Compound; Space group; Case; Theory; Remark; Result; experiment
Ga2In2N3As; Cm, No. 8; As_Ga (q = 0) (site 1 of 2), cell size N_atoms = 32; r2SCAN+SOC; -; electronic DOS in a window of about ±0.4 eV centered on the Fermi energy 0.112 states/eV per atom; -
ordered Zr0.2Ti0.8Se2; P-3m1, No. 164; v_Se (q = 0) (site 3 of 5), cell size N_atoms = 45; LDA; -; electronic DOS in a window of about ±0.4 eV centered on the Fermi energy 0.465 states/eV per atom; -
Pt2B; Fddd, No. 70; -; MS1; -; electronic DOS in a window of about ±0.4 eV centered on the Fermi energy 0.302 states/eV per atom; -
AlGa2AgSc4; R-3m, No. 166; -; mBEEF; -; electronic DOS in a window of about ±0.4 eV centered on the Fermi energy 0.658 states/eV per atom; -
2H-NbSe2; -; -; GFN1-xTB (tight binding); -; electronic DOS in a window of about ±0.4 eV centered on the Fermi energy 1.121 states/eV per atom; -
V3Nb5C3N5; P3m1, No. 156; O_N (site 3 of 5), O doping level: 20%; r²SCAN; -; electronic DOS in a window of about ±0.4 eV centered on the Fermi energy 0.377 states/eV per atom; -
MnZr10Sb5; C2, No. 5; v_Zr (q = 0) (15-fold site), cell size N_atoms = 32; EV93; -; "electronic DOS in a window of about ±0.4 eV centered on the Fermi energy 0.880 states/eV per atom; spin polarization ratio near the Fermi energy 0.03 %; total spin magnetic moment of the cell 5.378 μB; max. atomic spin moment ms 3.151 μB"; -
MAX-phase GaTi2C; -; N_C, 1 out of 8; vdW-DF3-opt1; -; electronic DOS in a window of about ±0.4 eV centered on the Fermi energy 0.380 states/eV per atom; -
SnCu3; I4/mmm, No. 139; Au_Cu (site 2 of 2), 1 out of 24; GAM; -; electronic DOS in a window of about ±0.4 eV centered on the Fermi energy 0.265 states/eV per atom; -
Ir3RuCa2Si4; P-4m2, No. 115; Ru_i (q = 0), cell size N_atoms = 40; r2SCAN+SOC; -; electronic DOS in a window of about ±0.4 eV centered on the Fermi energy 0.390 states/eV per atom; -
CuCdSi2P4; I-4, No. 82; -; MS1; -; electronic DOS in a window of about ±0.4 eV centered on the Fermi energy 0.453 states/eV per atom; -
SnCuZr; P31m, No. 157; Cu_i (q = 0), cell size N_atoms = 27; PBEsol; -; electronic DOS in a window of about ±0.4 eV centered on the Fermi energy 0.507 states/eV per atom; -
Cu2Ag3; I4/mmm, No. 139; -; HISS; doubtful; electronic DOS in a window of about ±0.4 eV centered on the Fermi energy 0.184 states/eV per atom; -
VTi9Si6; P312, No. 149; -; r2SCAN+rVV10; -; electronic DOS in a window of about ±0.4 eV centered on the Fermi energy 0.621 states/eV per atom; -
Ca3Mg3In2; P-62m; neutral Mg-on-In antisite, 24-atom cell; MS0; -; electronic DOS in a window of about ±0.4 eV centered on the Fermi energy 0.596 states/eV per atom; -
Sc3YC2S2; P3m1, No. 156; As_S (next to 3 Sc and 3 Y), As doping level: 12.5%; PBEsol; -; electronic DOS in a window of about ±0.4 eV centered on the Fermi energy 0.203 states/eV per atom; -
Pd3In; Pm-3m; Cu substituting for Pd, 1 in 24; r²SCAN; -; electronic DOS in a window of about ±0.4 eV centered on the Fermi energy 0.637 states/eV per atom; -
Rh2Te; P31m, No. 157; -; r2SCAN+SOC; -; electronic DOS in a window of about ±0.4 eV centered on the Fermi energy 0.612 states/eV per atom; -
Pd2Si; P31m; Mn substituting for Pd (11-fold site), 1 in 18; TASK; -; "electronic DOS in a window of about ±0.4 eV centered on the Fermi energy 0.176 states/eV per atom; spin polarization ratio near the Fermi energy -18.51 %; total spin magnetic moment of the cell 4.361 μB; max. atomic spin moment ms 4.230 μB"; -
NbMoHf; P4/nmm, No. 129; -; PBEsol; -; electronic DOS in a window of about ±0.4 eV centered on the Fermi energy 1.184 states/eV per atom; -
D019 Co3Mo; -; Al_Mo, Al doping level: 16.7%; LDA; -; "electronic DOS in a window of about ±0.4 eV centered on the Fermi energy 1.082 states/eV per atom; total spin magnetic moment of the cell 0.012 μB; max. atomic spin moment ms 0.002 μB"; -
Sn3AgAu4Sr2; P-4m2, No. 115; v_Sr (q = 0), cell size N_atoms = 30; r²SCAN; -; electronic DOS in a window of about ±0.4 eV centered on the Fermi energy 0.384 states/eV per atom; -
V5S4; I4/m, No. 87; -; optB86b-vdW; -; electronic DOS in a window of about ±0.4 eV centered on the Fermi energy 0.653 states/eV per atom; -
K2NbSnO6; Fm-3m; neutral Nb-on-Sn antisite, 40-atom cell; mBEEF; -; electronic DOS in a window of about ±0.4 eV centered on the Fermi energy 0.431 states/eV per atom; -
Zn2AgAu2Ca; P-3m1, No. 164; Ga_Zn, 1 out of 12; HSE06; -; electronic DOS in a window of about ±0.4 eV centered on the Fermi energy 0.317 states/eV per atom; -
Cu2RhSe4; P2/m; -; LDA; -; electronic DOS in a window of about ±0.4 eV centered on the Fermi energy 0.438 states/eV per atom; -
Al8C3N4; R-3m, No. 166; P_C (6-fold site), 1 out of 9; HISS; -; electronic DOS in a window of about ±0.4 eV centered on the Fermi energy 0.093 states/eV per atom; -
Ni2PdPt3Si6; Pmm2, No. 25; -; HISS; -; electronic DOS in a window of about ±0.4 eV centered on the Fermi energy 0.186 states/eV per atom; -
CrN; I4/mmm, No. 139; -; HSE06; -; "electronic DOS in a window of about ±0.4 eV centered on the Fermi energy 0.001 states/eV per atom; max. atomic spin moment ms 2.542 μB"; CrN (orthorhombic antiferromagnetic, Pnma): ordered moment 2.36 μB (for Cr, neutron diffraction)
Rh3MoTi4; P4/mmm, No. 123; -; TM; -; electronic DOS in a window of about ±0.4 eV centered on the Fermi energy 0.916 states/eV per atom; -
Cr3B2; P4/mbm; neutral Cr-on-B antisite, 30-atom cell; r²SCAN; -; electronic DOS in a window of about ±0.4 eV centered on the Fermi energy 0.675 states/eV per atom; -
Nb3WS8; Cm; -; rev-vdW-DF2; -; electronic DOS in a window of about ±0.4 eV centered on the Fermi energy 0.564 states/eV per atom; -